Calculated properties

Formula, Space group, Case, expt., Functional, Remark, Result
trigonal Mg6Se5Te, P31m, -, -, DFT-PBEsol, -, static dielectric constant 7.5
orthorhombic B2CoFeNi2, Fmm2, -, -, DFT-PBE, -, D(E) averaged from about 0.2 eV below to about 0.2 eV above E_F 0.871 states/eV per atom; spin polarization P close to the Fermi level -38.23 %; max. atomic spin moment m_s 2.106 Bohr magnetons
tetragonal Al2RhRu3Ti2, I-4m2, "neutral Rh monovacancy (V_{Rh}), calculated in a cell of 32 atoms", -, DFT-PBE, -, average nearest-neighbor outward relaxation at the defect site -0.027 angstrom; maximum change in position of a host atom 0.068 angstrom
orthorhombic GeO4Sn, Pmn2_1, "(100) surface, d_slab = 7.7 Å", -, PBEsol+D3(BJ), -, IP 6.49 eV
orthorhombic CGeSi2, Pmn2_1, "(100) surface, d_slab = 6.7 Å", -, DFT-PBEsol, -, electron affinity χ 4.43 eV
Ta2O5, Cmmm, "(100) surface, 7.7 Å film", -, DFT-PBEsol, doubtful: it includes the strain energy of another functional's geometry, surface formation energy 0.72 J/m2
rhombohedral C2HfZr, R-3m, "Ti dopant on a Hf site (Ti_{Hf}), on 1 of 7 sublattice sites", -, DFT-PBE, -, D(E) averaged from about 0.4 eV below to about 0.4 eV above E_F 0.158 states/eV per atom
LiIrGa2, Fm-3m, "(110) surface, 6.4 Å film", "bulk LiIrGa2 (Fm-3m): band gap = 0 eV (a metal, no gap)", DFT-PBEsol, -, calculated energy gap 0.00 eV
sphalerite (zinc sulfide), -, "(110) surface, d_slab = 7.6 Å", -, DFT (LDA), doubtful: it includes the strain energy of another functional's geometry, surface formation energy 0.65 J/m2
MoSTe, P-3m1, "sheet, 1 layer", -, optB88-vdW, doubtful, electron affinity χ 3.39 eV
cubic Co3Mo, Pm-3m, "(111) surface, d_slab = 8.2 Å", -, DFT-r2SCAN, doubtful, D(E) averaged from about 0.2 eV below to about 0.2 eV above E_F 0.745 states/eV per atom; spin polarization P close to the Fermi level -51.68 %; max. atomic spin moment m_s 1.048 Bohr magnetons
filled skutterudite LaOs4P12, -, "Te dopant on a P site (Te_{P}), on 1 of 24 sublattice sites", -, TPSS, doubtful: it includes the strain energy of another functional's geometry, ΔE_sub 1.03 eV
Nb8C7N, P-3m1, -, -, SevenNet-0 (machine-learned potential), -, E_form -0.51 eV/atom
orthorhombic silver aluminum selenide (AgAlSe2), I2_12_12_1, at a (100) biaxial strain of -1.5%, -, DFT-PBE, -, lattice constant a 5.938 angstrom; b-axis lattice constant 6.143 angstrom; lattice parameter c 10.96 angstrom
hcp Pb, P63/mmc, "(0001) surface, 11.7 Å film", Pb (Fm-3m): work function = 4.14 eV (photoelectric), DFT-PBE, -, work function φ 3.66 eV
tetragonal BST50 (BaSrTi2O6), I4mm, "F dopant on an O site (F_{O}) (6-fold site), on 1 of 18 sublattice sites", "Ba0.5Sr0.5TiO3 (alloy, Pm-3m): optical gap = 3.05 eV (film, spin-coated at 5500 rpm on Si, annealed at 850 C, Tauc plot from reflectance)", PBE+U, -, calculated maximum gap around the Fermi energy 2.291 eV; calculated electronic gap between occupied and empty levels 0.000 eV
TaNb2C3, I4/mmm, "(001) surface, 20.2 Å film", -, PBEsol+SOC, -, D(E) averaged from about 0.2 eV below to about 0.2 eV above E_F 0.329 states/eV per atom
Hf3ZrSeS7, -, sheet, -, DFT-r2SCAN, doubtful, average electron effective mass 0.48 m_0
hexagonal GaInSc2Zr2, P-6m2, -, -, DFT-PBE, -, volume per atom 21.6 Å³ per atom
rhombohedral BiNaSeTe, R3m, "(11-20) surface, d_slab = 8.7 Å", -, LAK, -, IP 5.05 eV
tetragonal GeS4Sn, I4_1/a, -, -, HSE06@PBE, -, calculated energy gap 2.05 eV
CsCl-type MgTl, -, "neutral interstitial Tl (Tl_{i}), calculated in a cell of 32 atoms", -, DFT-r2SCAN, -, D(E) averaged from about 0.4 eV below to about 0.4 eV above E_F 0.358 states/eV per atom
B31 nickel monosilicide, -, "(001) surface, d_slab = 5.5 Å", -, DFT-PBE, -, surface formation energy 2.03 J/m2
zinc-blende boron phosphide, -, "(110) surface, d_slab = 9.6 Å", "BP (F-43m): smallest direct gap = 4.25 eV (film, photo- and electroreflectance)", DFT-HSE06, -, calculated lowest direct band-gap energy E_dir 2.346 eV